DFT results

Task: estimate the r2SCAN result for PaPtCd (P-62m).
Answer: volume 22 Å³ per atom

Task: estimate the r2SCAN result for NbZnGa2 (P4/mmm).
Answer: net moment 0.0 μB per atom

Task: estimate the r2SCAN result for AgCu2PSe3S (Pmn21).
Answer: energy of formation -0.2 eV per atom

Q: What does r2SCAN give for Na3LuSb2F12 (Pc)?
A: The net moment is 0.0 μB per atom.

Q: What does r2SCAN give for antifluorite Rb2Se?
A: The energy of formation is -1.3 eV per atom.

Q: What does r2SCAN give for Mo2CH (P63/mmc)?
A: The density is 8.89 g/cm³, the energy above competing phases is 77 meV/atom, the cohesive energy is 5.38 eV/atom and the states at Fermi level is 0.62 per eV per atom.

Task: estimate the r2SCAN+rVV10 result for K2PdS2 (Immm).
Answer: density 3.49 g/cm³, energy above competing phases -82 meV/atom and cohesive energy 3.57 eV/atom

Task: estimate the PBEsol result for Li2CaSiO4 (I-42m).
Answer: volume 10 Å³ per atom
As measured, it has a volume of 10.33 Å³/atom (diffraction).